Simulation summary

formula  symmetry  case  method  remark  result  experiment
kagome Fe3Sn2  -  -  PBEsol+DMFT at 600 K with a fixed double counting, paramagnetic  -  charge gap of the paramagnetic DMFT solution 0.0 eV; DMFT mass enhancement 4.25; Sommerfeld coefficient γ per formula unit from DMFT 152.1 mJ/(mol K²); largest single-axis instantaneous local moment from dynamical mean-field theory 2.29 μ_B; maximum single-axis long-lived local moment of the paramagnetic phase from DMFT 1.71 μ_B  -
L12 Mn3Ge  Pm-3m  -  r2SCAN+DMFT at 600 K with a fixed double counting, paramagnetic  -  charge gap of the paramagnetic DMFT solution 0.0 eV; largest single-axis instantaneous local moment from dynamical mean-field theory 3.07 μ_B; maximum single-axis long-lived local moment of the paramagnetic phase from DMFT 2.63 μ_B  Mn3Ge (phase not stated): band gap 0 eV (a metal, no gap)
monoclinic MnNiSi2  P21  -  r2SCAN+DMFT at 600 K with a fixed double counting, paramagnetic  -  charge gap of the paramagnetic DMFT solution 0.0 eV; largest single-axis instantaneous local moment from dynamical mean-field theory 1.89 μ_B; DMFT local moment m_loc on long timescales 0.60 μ_B  -
monoclinic Co3In2O8  C2/m  double counting: following, bands: r2scan, kelvin: 600  r2SCAN+DMFT at 600 K, paramagnetic  -  charge gap of the paramagnetic DMFT solution 0.0 eV; maximum single-axis long-lived local moment of the paramagnetic phase from DMFT 0.41 μ_B; largest single-axis instantaneous local moment from dynamical mean-field theory 1.228 μ_B  -
GaCr5Se8  F-43m  double counting: following, bands: pbesol, kelvin: 600  PBEsol+DMFT at 600 K, paramagnetic  -  charge gap of the paramagnetic DMFT solution 0.8 eV; maximum single-axis long-lived local moment of the paramagnetic phase from DMFT 4.57 μ_B; largest single-axis instantaneous local moment from dynamical mean-field theory 4.62 μ_B  -
orthorhombic Fe3Ni3Pt2  Pmmm  -  r2SCAN+DMFT at 600 K with a fixed double counting, paramagnetic  -  charge gap of the paramagnetic DMFT solution 0.0 eV; largest single-axis instantaneous local moment from dynamical mean-field theory 2.75 μ_B; DMFT local moment m_loc on long timescales 2.49 μ_B  -
cubic Co21Sn2B6  Fm-3m  -  PBEsol+DMFT at 600 K with a fixed double counting, paramagnetic  -  charge gap of the paramagnetic DMFT solution 0.0 eV; DMFT mass enhancement 1.79; Sommerfeld coefficient γ per formula unit from DMFT 267.6 mJ/(mol K²); largest single-axis instantaneous local moment from dynamical mean-field theory 1.65 μ_B; maximum single-axis long-lived local moment of the paramagnetic phase from DMFT 0.74 μ_B  -
Ti4GaC3  P63/mmc  -  r2SCAN+DMFT at 600 K with a fixed double counting, paramagnetic  -  charge gap of the paramagnetic DMFT solution 0.0 eV; DMFT mass enhancement 1.10; largest single-axis instantaneous local moment from dynamical mean-field theory 1.50 μ_B; maximum single-axis long-lived local moment of the paramagnetic phase from DMFT 0.04 μ_B  -
Fe5Ge2  C2/m  -  r2SCAN+DMFT at 600 K with a fixed double counting, paramagnetic  -  charge gap of the paramagnetic DMFT solution 0.0 eV; largest single-axis instantaneous local moment from dynamical mean-field theory 2.26 μ_B; maximum single-axis long-lived local moment of the paramagnetic phase from DMFT 1.66 μ_B  -
cubic ZrWTc2  Fm-3m  -  r2SCAN+DMFT at 600 K with a fixed double counting, paramagnetic  -  charge gap of the paramagnetic DMFT solution 0.0 eV; DMFT mass enhancement 1.05; instantaneous on-site magnetic moment m_inst (DMFT) 1.627 μ_B; DMFT local moment m_loc on long timescales 0.00 μ_B  -
orthorhombic Sr2Ni3Sn5  Ibam  -  r2SCAN+DMFT at 600 K with a fixed double counting, paramagnetic  -  charge gap of the paramagnetic DMFT solution 0.0 eV; DMFT mass enhancement 1.16; Sommerfeld coefficient γ per formula unit from DMFT 11.5 mJ/(mol K²); largest single-axis instantaneous local moment from dynamical mean-field theory 0.95 μ_B; maximum single-axis long-lived local moment of the paramagnetic phase from DMFT 0.06 μ_B  -
tetragonal BaCeAu4Ge4  P4mm  -  PBEsol+DMFT at 600 K with a fixed double counting and no 4f levels on trivalent Ce, paramagnetic  -  charge gap of the paramagnetic DMFT solution 0.0 eV; instantaneous on-site magnetic moment m_inst (DMFT) 0.589 μ_B; DMFT mass enhancement 1.00; DMFT local moment m_loc on long timescales 0.01 μ_B; Sommerfeld coefficient γ per formula unit from DMFT 8.5 mJ/(mol K²)  -
Cu2Sb-type manganese aluminum germanide  P4/nmm  j: 0.38, double counting: fixed, bands: r2scan, kelvin: 600  r2SCAN+DMFT at 600 K with J = 0.38 eV and a fixed double counting, paramagnetic  -  charge gap of the paramagnetic DMFT solution 0.0 eV; maximum single-axis long-lived local moment of the paramagnetic phase from DMFT 0.94 μ_B; largest single-axis instantaneous local moment from dynamical mean-field theory 1.93 μ_B  MnAlGe (P4/nmm): band gap 0 eV (metallic, no gap)
Zr4Co4Si7  I4/mmm  -  PBEsol+DMFT at 600 K with a fixed double counting, paramagnetic  -  charge gap of the paramagnetic DMFT solution 0.0 eV; DMFT mass enhancement 1.14; Sommerfeld coefficient γ per formula unit from DMFT 16.2 mJ/(mol K²); instantaneous on-site magnetic moment m_inst (DMFT) 1.356 μ_B; DMFT local moment m_loc on long timescales 0.08 μ_B  -
cubic V3Ga2C  P4132  -  PBEsol+DMFT at 600 K with a fixed double counting, paramagnetic  -  charge gap of the paramagnetic DMFT solution 0.0 eV; DMFT mass enhancement 1.30; Sommerfeld coefficient γ per formula unit from DMFT 8.0 mJ/(mol K²); largest single-axis instantaneous local moment from dynamical mean-field theory 1.81 μ_B; maximum single-axis long-lived local moment of the paramagnetic phase from DMFT 0.20 μ_B  -
monoclinic Zr2TiC2  C2/m  double counting: fixed, bands: pbesol, kelvin: 600  PBEsol+DMFT at 600 K with a fixed double counting, paramagnetic  -  charge gap of the paramagnetic DMFT solution 0.0 eV; DMFT mass enhancement 1.10; Sommerfeld coefficient γ per formula unit from DMFT 5.3 mJ/(mol K²); maximum single-axis long-lived local moment of the paramagnetic phase from DMFT 0.10 μ_B; largest single-axis instantaneous local moment from dynamical mean-field theory 1.53 μ_B  -
trigonal Pt5Cu4  P-3m1  double counting: fixed, bands: pbesol, kelvin: 600  PBEsol+DMFT at 600 K with a fixed double counting, paramagnetic  -  charge gap of the paramagnetic DMFT solution 0.0 eV; DMFT mass enhancement 1.00; maximum single-axis long-lived local moment of the paramagnetic phase from DMFT 0.00 μ_B  -
hexagonal Co3Ni  P63/mmc  -  PBEsol+DMFT at 600 K with a fixed double counting, paramagnetic  -  charge gap of the paramagnetic DMFT solution 0.0 eV; DMFT mass enhancement 2.33; Sommerfeld coefficient γ per formula unit from DMFT 88.2 mJ/(mol K²); largest single-axis instantaneous local moment from dynamical mean-field theory 1.64 μ_B; maximum single-axis long-lived local moment of the paramagnetic phase from DMFT 0.87 μ_B  -
Fe3Ni13  P-6m2  -  PBEsol+DMFT at 600 K with a fixed double counting, paramagnetic  -  charge gap of the paramagnetic DMFT solution 0.0 eV; largest single-axis instantaneous local moment from dynamical mean-field theory 2.81 μ_B; maximum single-axis long-lived local moment of the paramagnetic phase from DMFT 2.59 μ_B  -
YCo2Ga3  Cmcm  -  r2SCAN+DMFT at 600 K with a fixed double counting, paramagnetic  -  charge gap of the paramagnetic DMFT solution 0.0 eV; DMFT mass enhancement 1.29; Sommerfeld coefficient γ per formula unit from DMFT 10.5 mJ/(mol K²); largest single-axis instantaneous local moment from dynamical mean-field theory 1.40 μ_B; maximum single-axis long-lived local moment of the paramagnetic phase from DMFT 0.16 μ_B  -
orthorhombic chromium vanadate  -  j: 0.2, double counting: following, bands: pbesol, kelvin: 600  PBEsol+DMFT at 600 K with J = 0.2 eV, paramagnetic  -  charge gap of the paramagnetic DMFT solution 1.33 eV; maximum single-axis long-lived local moment of the paramagnetic phase from DMFT 2.71 μ_B; largest single-axis instantaneous local moment from dynamical mean-field theory 2.88 μ_B  CrVO4 (Cmcm): optical gap 2.62 eV (from a Tauc plot for direct transitions, at room temperature, by optical absorption, on a pressed polycrystalline pellet)
monoclinic NiFeS4  P21/c  -  r2SCAN+DMFT at 600 K with a fixed double counting, paramagnetic  -  charge gap of the paramagnetic DMFT solution 0.0 eV; largest single-axis instantaneous local moment from dynamical mean-field theory 1.33 μ_B; maximum single-axis long-lived local moment of the paramagnetic phase from DMFT 0.69 μ_B  -
Dy4CoCd  F-43m  double counting: fixed, bands: r2scan, kelvin: 600  r2SCAN+DMFT at 600 K with a fixed double counting, paramagnetic  4f levels left out  charge gap of the paramagnetic DMFT solution 0.0 eV; DMFT mass enhancement 1.02  -
Mn3GaN  Pm-3m  -  PBEsol+DMFT at 600 K with a fixed double counting, paramagnetic  -  charge gap of the paramagnetic DMFT solution 0.0 eV; largest single-axis instantaneous local moment from dynamical mean-field theory 3.28 μ_B; maximum single-axis long-lived local moment of the paramagnetic phase from DMFT 2.95 μ_B  -